[r2SCAN+rVV10] Pt1 S8 Sn2 Zr1 in No. 156, +1% uniaxial strain along [1-100]: lattice constant a = 3.658 Å, c = 22.86 Å, calculated density = 4.922 g cm⁻³, ⟨d_NN⟩ = 2.523 Å, d_min(S–first shell) = 2.409 Å, maximum first-shell S–neighbour separation r_max = 2.578 Å
[r2SCAN+D3(BJ)] SnV2S6 in C2/m, spins ferromagnetic: lattice constant a = 11.79 Å, b lattice parameter = 3.390 Å, c = 9.891 Å, calculated density = 3.874 g cm⁻³, ⟨d_NN⟩ = 2.383 Å, ∠(a, c) of the conventional cell = 116.4 °
[r2SCAN] Ag1 Co3 Ru1 in No. 160, at 4 GPa: lattice constant a = 2.617 Å, c = 32.03 Å, calculated density = 10.12 g cm⁻³, ⟨d_NN⟩ = 2.501 Å, d_min(Co–first shell) = 2.425 Å, maximum first-shell Co–neighbour separation r_max = 2.740 Å
[HSE06] Cd1 In1 Li1 Se3 in No. 8, +1% biaxial strain in the (010) plane: lattice constant a = 14.25 Å, b lattice parameter = 4.208 Å, c = 6.087 Å, calculated density = 4.737 g cm⁻³, ⟨d_NN⟩ = 2.577 Å, d_min(Cd–first shell) = 2.629 Å
[PBEsol] Ir2 Mn1 Ta1 in No. 47 (remark: not the ground state): lattice constant a = 3.754 Å, b lattice parameter = 3.876 Å, c = 3.892 Å, calculated density = 18.19 g cm⁻³, ⟨d_NN⟩ = 2.698 Å, d_min(Mn–first shell) = 2.698 Å
[rVV10] C6H4ClN3 in No. 2: lattice constant a = 6.308 Å, b lattice parameter = 7.037 Å, c = 7.924 Å, calculated density = 1.751 g cm⁻³, ⟨d_NN⟩ = 1.228 Å [measured: a = 6.376, b = 7.08, c = 7.992 Å (single crystal, 100 K, single-crystal diffraction, on the paper's own axes)]
[PBEsol] CuBiW2O8 in P1, at 5 GPa: lattice constant a = 4.937 Å, b lattice parameter = 6.069 Å, c = 5.904 Å, calculated density = 8.534 g cm⁻³, ⟨d_NN⟩ = 1.877 Å, d_min(Bi–first shell) = 2.294 Å [measured: CuBiW2O8 (P1): a = 6.074, b = 6.083, c = 5.006 Å (crystal structure determination, on the paper's own axes)]
[PBEsol] Ag3 Co5 in No. 156, spins ferromagnetic: lattice constant a = 2.632 Å, c = 17.27 Å, calculated density = 9.911 g cm⁻³, ⟨d_NN⟩ = 2.517 Å
[PBEsol] Ga4 Mn1 in No. 229: lattice constant a = 5.536 Å, calculated density = 6.535 g cm⁻³, ⟨d_NN⟩ = 2.397 Å [measured: a = 5.596 Å (cubic PtHg4 type, 300 K, powder X-ray diffraction)]
[r2SCAN] C2 Y3 in No. 166, at 5 GPa: lattice constant a = 3.565 Å, c = 27.12 Å, calculated density = 4.851 g cm⁻³, ⟨d_NN⟩ = 2.404 Å, avg. 1NN shell distance (Y site) = 2.474 Å
[r2SCAN] Cd4 Se5 Sn1 in No. 139, -0.75% uniaxial strain along [110]: lattice constant a = 4.064 Å, c = 28.73 Å, calculated density = 6.741 g cm⁻³, ⟨d_NN⟩ = 2.832 Å, d_min(Cd–first shell) = 2.816 Å, maximum first-shell Cd–neighbour separation r_max = 2.947 Å
[r2SCAN] Hf2O3 in C2/m, -0.75% uniaxial strain along [010]: lattice constant a = 5.401 Å, b lattice parameter = 9.101 Å, c = 5.429 Å, calculated density = 10.48 g cm⁻³, ⟨d_NN⟩ = 2.135 Å, d_min(Hf–first shell) = 2.101 Å
[r2SCAN+D3(BJ)] B2 Br3 I3 in No. 174, at 3 GPa: lattice constant a = 6.456 Å, c = 6.390 Å, calculated density = 4.622 g cm⁻³, ⟨d_NN⟩ = 1.997 Å
[PBEsol] Al3 Np1 in No. 221 (remark: not the ground state): lattice constant a = 4.212 Å, calculated density = 7.065 g cm⁻³, ⟨d_NN⟩ = 2.979 Å, d_min(Al–first shell) = 2.979 Å, maximum first-shell Al–neighbour separation r_max = 2.979 Å [measured: a = 4.26 Å (AuCu3 type, X-ray diffraction), density 6.817 g/cm³ (X-ray density)]
[PBEsol] infinite-layer SrCuO2: lattice constant a = 3.904 Å, c = 3.423 Å, calculated density = 5.829 g cm⁻³, ⟨d_NN⟩ = 2.113 Å [measured: a = 3.926, c = 3.432 Å (powder); SrCuO2 (Cmcm): density 5.32 g/cm³ (single crystal, X-ray density)]
[PBEsol] Co2 Fe1 Ga3 in No. 123: lattice constant a = 2.843 Å, c = 8.517 Å, calculated density = 9.233 g cm⁻³, ⟨d_NN⟩ = 2.454 Å
[r2SCAN] Al4 Nb1 Pt2 Ta2 in No. 21, at 4 GPa: lattice constant a = 4.821 Å, b lattice parameter = 8.673 Å, c = 6.858 Å, calculated density = 11.04 g cm⁻³, ⟨d_NN⟩ = 2.661 Å, avg. NN distance at the Ta site (10 neighbors) = 2.779 Å
[r2SCAN] Ga1 Y1 in No. 63, +2% uniaxial strain along [100]: lattice constant a = 4.425 Å, b lattice parameter = 10.81 Å, c = 4.035 Å, calculated density = 5.460 g cm⁻³, ⟨d_NN⟩ = 2.833 Å, d_min(Ga–first shell) = 2.597 Å [measured: Ga1 Y1 (Cmcm): a = 4.302, b = 10.86, c = 4.073 Å (on the paper's own axes)]
[HSE06] K2NiF4-type dicalcium germanate, +0.5% uniaxial strain along [110]: lattice constant a = 3.742 Å, c = 11.70 Å, calculated density = 4.393 g cm⁻³, ⟨d_NN⟩ = 1.987 Å, d_min(Ca–first shell) = 2.265 Å, maximum first-shell Ca–neighbour separation r_max = 2.660 Å [measured: unstrained Ca2GeO4 (K2NiF4 type, I4/mmm): a = 3.7, c = 11.88 Å (298 K, X-ray powder diffraction), density 4.42 g/cm³ (298 K, X-ray density, X-ray powder diffraction)]
[r2SCAN] Al6 Co1 Cu3 in No. 156, -1% uniaxial strain along [1-100]: lattice constant a = 4.052 Å, c = 9.835 Å, calculated density = 4.853 g cm⁻³, ⟨d_NN⟩ = 2.414 Å, d_min(Co–first shell) = 2.372 Å, maximum first-shell Co–neighbour separation r_max = 2.762 Å
[rVV10] C15H15N3O2 in No. 2, at 1 GPa: lattice constant a = 8.026 Å, b lattice parameter = 8.144 Å, c = 10.79 Å, calculated density = 1.500 g cm⁻³, ⟨d_NN⟩ = 1.148 Å, d_min(H–first shell) = 1.033 Å [measured: C15H15N3O2 (P-1): a = 8.252, b = 8.511, c = 11.23 Å (single crystal, 120 K, single-crystal X-ray diffraction, on the paper's own axes)]
[HSE06] K2Ti4O9 in C2/m, -2.4% uniaxial strain along [010]: lattice constant a = 18.69 Å, b lattice parameter = 3.675 Å, c = 12.09 Å, calculated density = 3.453 g cm⁻³, ⟨d_NN⟩ = 1.929 Å, d_min(K–first shell) = 2.678 Å [measured: K2Ti4O9 (C2/m): a = 18.25, b = 3.79, c = 12.01 Å (on the paper's own axes)]
[r2SCAN+D3(BJ)] Ga2O3 (gallium sesquioxide) in No. 62, +2.25% uniaxial strain along [100]: lattice constant a = 5.689 Å, b lattice parameter = 2.904 Å, c = 13.82 Å, calculated density = 5.453 g cm⁻³, ⟨d_NN⟩ = 1.875 Å, d_min(Ga–first shell) = 1.851 Å [measured: unstrained Ga2O3 (α, corundum, R-3c): density 6.4666 g/cm³]
[r2SCAN] Al1 In5 N4 P2 in No. 156, -2% uniaxial strain along [11-20]: lattice constant a = 3.668 Å, c = 18.35 Å, calculated density = 5.670 g cm⁻³, ⟨d_NN⟩ = 2.161 Å, d_min(N–first shell) = 1.854 Å, maximum first-shell N–neighbour separation r_max = 2.232 Å